Computed values

monoclinic AsSeF (space group No. 4) was studied in HISS, where its calculated min. direct gap equals 2.630 eV and its hole effective mass (harmonic mean over directions) equals 0.771 m₀.
Within DSH, orthorhombic Ga₂STe₂ (space group No. 44) ((100) biaxial strain, ε = -1.5%) is found to have a calculated min. direct gap of 2.518 eV.
tetragonal Be₂Cd₃SSe₄ (space group No. 119) was studied in evGW0@r²SCAN, where its calculated min. direct gap equals 2.166 eV.
C4H6O2Se2 (space group P-1) was studied in r²SCAN0, where its calculated min. direct gap equals 3.805 eV.
monoclinic In₂PdHg₂Cl₈ (space group No. 12) was studied in r²SCAN+rVV10, where its calculated min. direct gap equals 1.463 eV.
Within HSE, rhombohedral Pb₂ScBiO₆ (space group No. 148) (uniaxially strained by +1.5% along [0001], zero transverse strain) is found to have a calculated min. direct gap of 2.766 eV, a hole effective mass (harmonic mean over directions) of 1.217 m₀, an energy relative to the unstrained structure of 1.309 meV/atom and a uniaxial stress (+ tensile, − compressive) of 2.489 GPa.
Within HSE, cubic ordered Ge₀.₈₇₅Si₀.₁₂₅ (space group No. 215) is found to have a calculated min. direct gap of 1.169 eV.
bcc Ar (external pressure of 6 GPa) was studied in HSE06+D3, where its calculated min. direct gap equals 11.04 eV. As measured, Ar (Fm-3m) at ambient pressure has a band gap of 14.2 eV (exciton series limit in absorption and reflection).